Calculated properties

zinc germanate in I4̄2d, P = 2.5 GPa by DFT (PBEsol) => calculated band gap 2.02 eV [expt.: Zn2GeO4 (R-3) at ambient pressure: band gap = 4.68 eV]
CoSc₂As in Amm2, +2.4% equibiaxial strain in (010) by mBEEF => calculated band gap 0.00 eV
SnNiMn₂ in P4/mmm by r2SCAN meta-GGA => calculated band gap 0.00 eV
Sn4PbMgSe6 in C2/m by HSE06 hybrid DFT => calculated band gap 0.57 eV
Pd₄Te₃SeI₈ in Cm by HSE06+D3(BJ) => calculated band gap 0.27 eV
NiCoVSi₃ in R3m, under uniaxial strain of +2.25% in the [11̄00] direction, other dimensions fixed by r2SCAN meta-GGA (remark: doubtful: the gap is so narrow that the bands may be crossed or inverted) => calculated band gap 0.07 eV
C₂₆H₁₆O₂ in P2₁/c, P = 1.5 GPa by HSE06+D3 => calculated band gap 2.48 eV
Zn2Al2SiGeO8F2 in C2 by DD-PBE0 => calculated band gap 6.70 eV
AlRuMg in Amm2, using the MgRuGa cell parameters by HISS => calculated band gap 0.00 eV
Hf₂NbCr₃N₆ in P3m1, P = 2.5 GPa by HSE06 hybrid DFT => calculated band gap 0.00 eV
corundum-type gallium(III) oxide, -1.2% equibiaxial strain in (101̄0) by GLLB-SC => calculated band gap 5.13 eV [expt.: unstrained Ga2O3 (α, corundum, R-3c): band gap = 5.1 eV]
NbTi₂CrN₄ in I4̄m2 by HSE06 hybrid DFT => calculated band gap 0.00 eV
cadmium titanate in Pnma, under uniaxial strain of +1.6% in the [001] direction, other dimensions fixed by EV93 => calculated band gap 2.32 eV [expt.: unstrained CdTiO3 (Pnma): band gap = 2.8 eV (powder, diffuse reflectance)]
Ge₃Si₃N₈ in R3, under biaxial strain of +1.5% in the (0001) plane, other dimensions fixed by evGW0@r²SCAN => calculated band gap 4.66 eV
scandium monotelluride in P6₃/mmc, +0.75% equibiaxial strain in (101̄0) by DFT (PBEsol) => calculated band gap 0.00 eV
Al₃Ga₅Se₇S in P3m1, strained +3% in shear between [112̄0] and [0001] by HSE06+D3(BJ) => calculated band gap 1.72 eV